vdW-DF-C09 predicts that HgTe5Zn4 in R3m, no. 160 (under uniaxial strain of -1.5% in the [1-100] direction) has a computed smallest direct gap of 0.570 eV.
evGW0@PBEsol gives Tl2CaGeS4 in I-42m a computed smallest direct gap of 1.978 eV.
HSE03+SOC predicts that CdCu2GeSeTe3 in Cm, no. 8 (biaxially strained by +1.5% in the (001) plane, cell otherwise fixed) has a computed smallest direct gap of 0.295 eV.
HSE06 gives Sc2GaN3 in Immm a computed smallest direct gap of 2.830 eV.
PBE0-1/3 predicts that GaAl2As3 in P3m1 (+2% biaxial strain in the (10-10) plane, other dimensions held) has a computed smallest direct gap of 2.921 eV.
HSE12+SOC gives HgO6Sn2Zn in R3, no. 146 (lattice fixed to that of ZnHgPb2O6) a computed smallest direct gap of 1.966 eV.
PBEsol0+SOC predicts that Au2F2SSeSr2 in P4mm, no. 99 has a computed smallest direct gap of 1.851 eV.
HSE06 predicts that S5SeSr4 in Cm, no. 8 has a computed smallest direct gap of 2.732 eV.
HISS predicts that Be2PN3 in Cmc21 (-0.75% uniaxial strain along [001]) has a computed smallest direct gap of 7.227 eV.
PBEsol predicts that BaFScSi in P4/nmm, no. 129 (+0.75% isotropic strain within the (100) plane) has a computed smallest direct gap of 0.469 eV.
GFN1-xTB (tight binding) predicts that Ag4BrCl3 in I-42m, no. 121 (under uniaxial strain of -1.5% in the [001] direction) has a computed smallest direct gap of 2.635 eV.
When In2S3 (β, tetragonal, spinel type, I41/amd) is measured, the smallest direct gap is 2.03 eV. LDA predicts that In2S3 in C2/m, no. 12 has a computed smallest direct gap of 0.880 eV.
AM05 predicts that LaSTeTl in R3m, no. 160 has a computed smallest direct gap of 2.187 eV.
DSH gives LiNaAl2S4 in I-4 (on the lattice of LiAgAl2S4) a computed smallest direct gap of 5.907 eV.
When GeSe2 (P21/c) is measured, the band gap is 2.74 eV (at an unstated temperature). r²SCAN predicts that GeSe2 in P4_12_12, no. 92 has a computed smallest direct gap of 1.852 eV.
LDA gives Al4P3Sb in I-42m, no. 121 a computed smallest direct gap of 1.123 eV.